Computed values

[DFT-PBEsol] trigonal BaGeCO (#156), in the PbGeCO lattice: computed band-gap energy = 0.00 eV
[LAK] orthorhombic CsInCl₂ (#63): computed band-gap energy = 2.04 eV
[HSE06+D3(BJ)-ATM] CsAuCuCl3 (Ama2), +1.6% uniaxial strain along [100]: computed band-gap energy = 2.43 eV
[DFT-r2SCAN] monoclinic TaVO₅ (#11), (010) biaxial strain, ε = +3%: computed band-gap energy = 1.99 eV
[DFT-PBE] monoclinic MgZnBi₄O₁₂ (#6), (001) biaxial strain, ε = +0.8% (remark: doubtful: the gap is so narrow that the bands may be crossed or inverted): computed band-gap energy = 0.14 eV
[DFT-PBE] rhombohedral MnZrO₃ (#148), under uniaxial strain of +1.6% in the [11̄00] direction: computed band-gap energy = 2.02 eV
[DFT-PBEsol] orthorhombic Li₂AgP (#63): computed band-gap energy = 0.00 eV
[GW (G0W0@PBE)] monoclinic HfPtS₄ (#10), (100) biaxial strain, ε = -1.2%: computed band-gap energy = 1.38 eV
[HSE06@PBE] monoclinic Mg₂CdZnO₄ (#6), (001) biaxial strain, ε = +0.8%: computed band-gap energy = 2.76 eV
[DFT-HSE06] trigonal titanium dioxide (TiO₂) (#154): computed band-gap energy = 5.06 eV [observed: TiO2 (phase not stated): band gap 3.2 eV]
[DFT (LDA)] ZrTiSn2S8, sheet: computed band-gap energy = 0.77 eV
[HSE06@PBE] MgZn2S2Se (P3m1), +3% biaxial strain in the (0001) plane, other dimensions held: computed band-gap energy = 2.41 eV
[PBEsol+SOC] orthorhombic ZrTiSi₂ (#26), (001) biaxial strain, ε = +2.4%: computed band-gap energy = 0.00 eV
[DFT-PBE] hexagonal molybdenum mononitride (MoN) (#194), (0001) biaxial strain, ε = -1%: computed band-gap energy = 0.00 eV [observed: unstrained MoN (P63mc): band gap 0 eV (a metal, no gap)]
[HSE06@PBE] Cd4S3Se (P3m1): computed band-gap energy = 1.68 eV
[DFT-PBE] orthorhombic SrCaPI (#25), pressurized to 1.5 GPa: computed band-gap energy = 0.83 eV
[DFT-PBE] cubic HfO2 (Fm-3m) (remark: doubtful): computed band-gap energy = 3.83 eV [observed: HfO2 (amorphous): band gap 5.7 eV (electron energy loss spectroscopy)]
[PBE+D3(BJ)] trigonal VSn₃S₄Se₄ (#164), under uniaxial strain of -3% in the [11̄00] direction: computed band-gap energy = 0.00 eV
[DFT-HSE06] cubic BST50 (BaSrTi₂O₆) (#225): computed band-gap energy = 3.32 eV [observed: Ba0.5Sr0.5TiO3 (alloy, Pm-3m): optical gap 3.05 eV (film, spin-coated at 5500 rpm on Si(100), annealed 850 C, reflectance Tauc plot)]
[GFN1-xTB (tight binding)] orthorhombic B₂NP (#38), pressurized to 2 GPa: computed band-gap energy = 0.67 eV
[HSE06@PBE] BP, sheet: computed band-gap energy = 1.37 eV
[HSE03] Sn2Ge2SeTe3, sheet, +0.8% biaxial strain in its plane: computed band-gap energy = 0.54 eV
[BLYP] orthorhombic CuCrTiS₄ (#46): computed band-gap energy = 0.00 eV
[HSE06@PBE] tetragonal Ga₂SbAs (#115): computed band-gap energy = 0.89 eV [observed: GaAs0.5Sb0.5 (alloy, F-43m): band gap 0.81 eV]